DFT results

According to PET-MAD-S 1.6 (machine-learned potential), tetragonal TiWCr2C2 (space group P4mm, #99) (-1.5% uniaxial strain parallel to [110]) has a volume of 10.7 Å^3/atom.

At the rigid-ion Morse (force field) level, orthorhombic barium metatitanate (space group Amm2, #38) (+1.5% (010) biaxial strain) (remark: doubtful) shows a volume of 13.1 Å^3/atom. Experimentally, unstrained BaTiO3 (Amm2) has a volume of 12.87 Å³/atom (diffraction).

At the DFT (PBEsol) level, palladium (-2% (001) biaxial strain) shows a volume of 14.4 Å^3/atom. Measurements on unstrained Pd (Fm-3m) find a volume of 14.75 Å³/atom (diffraction).

According to DFT (PBE), Mg4Zn3O7 (space group R3m) (-0.5% biaxial strain in the (0001) plane) has a volume of 9.8 Å^3/atom.

At the MACE-MPA-0 (machine-learned potential) level, hexagonal Cu2SSe (space group P-6m2, #187) shows a volume of 18.9 Å^3/atom.

According to DFT (PBE), CuNa2SbI6 (space group P4/m) has a volume of 37.7 Å^3/atom.

At the DFT (PBE) level, tetragonal Cd2SeTe (space group P-4m2, #115) shows a volume of 33.1 Å^3/atom.

According to DFT (PBEsol), trigonal CuZnS2 (space group P3m1, #156) (+1% (0001) biaxial strain) has a volume of 18.2 Å^3/atom.

According to PBEsol+D3(BJ)-ATM, hexagonal TiReS4 (space group P-6m2, #187) has a volume of 16.7 Å^3/atom.

According to PET-MAD-S 1.6 (machine-learned potential), AgIn (space group P-6m2) has a volume of 20.7 Å^3/atom.

At the r2SCAN meta-GGA level, HfMoO5 (space group I4mm) shows a volume of 19.0 Å^3/atom.

According to PET-OMat-S+D3(BJ) (machine-learned potential), monoclinic AuInCl4 (space group C2/m, #12) (P = 2 GPa) has a volume of 23.5 Å^3/atom.

According to DFT (PBE), L12 NbRu3 has a volume of 14.8 Å^3/atom.

According to PET-OMAD-S (machine-learned potential), Ag2Te (space group Cmce) has a volume of 22.8 Å^3/atom. Measurements on Ag2Te (P21/c) find a volume of 22.58 Å³/atom (295 K, diffraction).

At the rigid-ion Morse (force field) level, SnGe3O8 (space group Immm) (-2.4% uniaxial strain along [010]) shows a volume of 9.9 Å^3/atom.

At the DFT (PBEsol) level, trigonal BaK2S2 (space group P-3m1, #164) shows a volume of 31.7 Å^3/atom.

At the DFT-LDA level, cubic elemental ruthenium (space group Fm-3m, #225) shows a volume of 13.2 Å^3/atom. Experiment gives Ru (P63/mmc) a volume of 13.57 Å³/atom (diffraction).

According to DFT (PBE), BaH2Cu3V2O10 (space group C2/m) has a volume of 12.0 Å^3/atom. Experimentally, it has a volume of 11.64 Å³/atom (diffraction).

According to r2SCAN meta-GGA, SnC (space group P63mc) has a volume of 16.1 Å^3/atom.

At the r2SCAN meta-GGA level, SnSi7 (space group Cm) shows a volume of 21.7 Å^3/atom.

According to PET-MAD-S 1.6 (machine-learned potential), orthorhombic HfMgZn4 (space group Pmma, #51) (+0.75% (001) biaxial strain) has a volume of 16.2 Å^3/atom.

At the DFT (PBE) level, tetragonal Ru2CoPtSi8 (space group P4mm, #99) shows a volume of 14.8 Å^3/atom.

At the PET-OMAD-S (machine-learned potential) level, hexagonal AlInO3 (space group P6_3/mmc, #194) shows a volume of 10.9 Å^3/atom.

According to optB88-vdW, orthorhombic CuInClBr (space group Amm2, #38) has a volume of 25.6 Å^3/atom.